According to DFT-LDA, Na2CO3 (C2/m) (-2.4% biaxial strain in the (001) plane) has a calculated band gap of 4.24 eV. According to DFT (PBEsol), MnRhNiSn (F-43m) (at 15 GPa) has a density of states within about 0.2 eV of the Fermi level of 0.707 states/eV per atom, a mean Fermi velocity of 4.050 10⁵ m/s, a spin polarisation near the Fermi level of -30.91 % and a largest spin moment on one atom of 3.462 μB. At the DFT (PBEsol) level, a sheet of MnFeP2Te6 shows a magnetic moment of 0.49 μB per atom. According to DFT (PBEsol), a 2D form of BAs has an electron affinity of 4.22 eV. According to DFT (PBEsol), BaHg2Si2Se7 (Pc) (+3% (001) biaxial strain) has an electron effective mass of 0.33 electron masses. According to LDA (VWN), ordered MoSe1.5Te0.5 (P3m1) (-1.5% (0001) biaxial strain) has an electron effective mass of 0.47 electron masses. According to DFT (PBE), ordered Si0.5Sn0.5 (Pmma) (-1.5% (001) biaxial strain) has a lattice constant a of 4.147 Å, a lattice constant b of 4.236 Å, a lattice constant c of 6.200 Å, a density of 4.476 g/cm³, a mean distance to the nearest neighbour of 2.524 Å and a shortest distance from Sn to its first shell of neighbours of 2.611 Å. At the DFT (r2SCAN) level, AgIn intermetallic (P3m1) ([0001] axis strained uniaxially by +1.6%) shows a mean Fermi velocity of 9.854 10⁵ m/s, an energy relative to the unstrained cell of 1.137 meV/atom and a uniaxial stress, positive in tension of 0.666 GPa. According to SevenNet-0+D3(BJ) (machine-learned potential), stannite Cu2HgGeS4 ([110] axis strained uniaxially by +0.75%) has a volume of 19.7 Å³ per atom. Experiment gives unstrained Cu2HgGeS4 (I-42m) a volume of 19.84 Å³/atom (diffraction). According to CHGNet 0.3.0+D3(BJ) (machine-learned potential), ordered CoGe0.5Si0.5 (P2_1) ([100] axis strained uniaxially by +1%) has an energy relative to the unstrained cell of 0.414 meV/atom and a uniaxial stress, positive in tension of 1.159 GPa. According to DFT-LDA, IrO2 (Pa-3) has a formation energy of -1.10 eV per atom. As measured, IrO2 (P42/mnm) has a formation enthalpy of -243 kJ/mol (298 K, Barin thermochemical tables). At the DFT (PBE) level, Ga6Al2NP7 (Pm) (+0.8% (100) biaxial strain) shows a longest distance from P to its first shell of neighbours of 2.448 Å and a strain normal to the (100) plane of -0.472 %. According to DFT (PBE), YScN2 (yttrium scandium nitride) (P4/mmm) (+1.6% strain along [110], no Poisson relaxation) has a lowest optical phonon at the zone centre (negative if imaginary) of -198.1 cm⁻¹. According to SCAN, TiSiO4 (P2) (remark: doubtful: it includes the strain energy of another functional's geometry) has a formation energy of -3.14 eV per atom. According to DFT (PBE), ordered Zr0.5Ti0.5Si2 (Amm2) (+1% strain along [010], no Poisson relaxation) has a mean distance to the nearest neighbour of 2.553 Å, a shortest distance from Ti to its first shell of neighbours of 2.633 Å and a longest distance from Ti to its first shell of neighbours of 2.813 Å. According to DFT (PBEsol), W2CoAg intermetallic (Pmmm) (at the lattice parameters of Ru2CoAg) has a magnetic moment of 0.00 μB per atom.